Simulation summary

Cu3PS4 (Pmc21) / PBE / density of states within about 0.4 eV of the Fermi energy: 0.469 states/eV per atom
NaLiNb2O6 (R3), +1% uniaxial strain along [0001] / PBEsol / strain energy per atom: 0.524 meV per atom / uniaxial stress (tension positive): 1.738 GPa
intermetallic FeMo2 (P-3m1), ordered P-3m1 structure with 42% unlike-atom pairs / MS2 / magnetic moment per atom: 0.74 μB/atom
chalcopyrite MgSiP2 (I-42d), +3% biaxial strain in the (001) plane, other dimensions held / LDA / calculated band gap: 1.26 eV; vs experiment: unstrained MgSiP2 (chalcopyrite, I-42d): band gap = 2.34 eV (UV-vis-NIR transmittance)
VMnP2Br2 (Pm) / PBEsol / magnetic moment per atom: 0.37 μB/atom
PtLiSi (platinum lithium silicide) (F-43m) / AM05 / density of states within about 0.2 eV of the Fermi energy: 0.436 states/eV per atom / Fermi velocity averaged over the Fermi surface: 8.393 10⁵ m/s
intermetallic CdHg2 (P6/mmm) / PBE / D_calc: 10.84 g/cm³ / nearest-neighbor distance averaged over all atoms: 3.117 Å / unit-cell edge length a: 5.399 Å / cell length c: 3.118 Å / avg. NN distance at the Cd site (14 neighbors): 3.433 Å
ReWS4 (rhenium tungsten sulfide) (P-6m2), in the TaWS4 lattice / PBE / density of states within about 0.2 eV of the Fermi energy: 0.480 states/eV per atom / near-EF spin polarization: 17.89 % / maximum atom-resolved spin moment: 0.415 μ_B
D019 SnV3 (P63/mmc) / PBE / density of states within about 0.2 eV of the Fermi energy: 1.294 states/eV per atom
θ-dinickel silicide (P63/mmc), under 15 GPa / PBE / density of states within about 0.2 eV of the Fermi energy: 0.526 states/eV per atom
Ti3CN2 (P21/m), -3% biaxial strain parallel to (001) / LDA / cell volume per atom: 8.9 Å^3/atom
TiGe (F-43m) / GW (G₀W₀@PBE) / calculated direct band gap: 0.481 eV
CuAu-ordered AlInAs2 (P-4m2), +1.6% uniaxial strain along [110], other dimensions held / PBEsol+D3 / harmonic average of the effective mass of holes over crystal directions: 0.110 m0 / strain energy per atom: 1.847 meV per atom / uniaxial stress (tension positive): 1.515 GPa
TiHf2GeO8 (Cm) / SevenNet-0 (machine-learned potential) / cell volume per atom: 13.3 Å^3/atom
MoHfCN (R3m) / PBEsol / density of states within about 0.2 eV of the Fermi energy: 0.506 states/eV per atom
ScAlN2 (P3m1) / r²SCAN / calculated direct band gap: 3.450 eV
3C-carborundum (F-43m), +2% biaxial strain parallel to (001) / PBEsol (remark: without LO-TO splitting) / highest-frequency Γ mode without LO–TO splitting: 768 cm⁻¹; vs experiment: unstrained SiC (3C (zinc blende), F-43m): highest zone-centre phonon = 797.5 cm⁻¹ (292 K, FTIR reflectance)
HfSiC2 (P3m1), -1% uniaxial strain along [0001] / PBEsol / CBM effective mass: 0.32 m0
Al5BN3P3 (Cm), at 6 GPa / PBEsol / d_max from Al to its first coordination shell: 2.281 Å / relative volume variation: -4.646 %
Ca2MnCoO6 (calcium manganese cobalt oxide) (P4/mmm) / PBEsol / unit-cell edge length a: 3.684 Å / cell length c: 7.519 Å / D_calc: 4.719 g/cm³ / nearest-neighbor distance averaged over all atoms: 1.999 Å
intermetallic YCuAl (P-62m) / PBEsol / formation energy: -0.47 eV/atom
CuAu-ordered GaAlN2 (P-4m2), -2% biaxial strain parallel to (001) / PET-MAD-S 1.6+D3(BJ) (machine-learned potential) / strain energy per atom: 7.923 meV per atom / average of the two in-plane principal stresses (tension taken as positive): -6.122 GPa
intermetallic Ta3NbCo8 (R3m), non-spin-polarized / PBEsol / cell volume per atom: 12.2 Å^3/atom
intermetallic WPt (Pmma), -2% biaxial strain parallel to (100) / r²SCAN / density of states within about 0.2 eV of the Fermi energy: 0.570 states/eV per atom / Fermi velocity averaged over the Fermi surface: 4.508 10⁵ m/s / strain energy per atom: 27.04 meV per atom / average of the two in-plane principal stresses (tension taken as positive): -14.94 GPa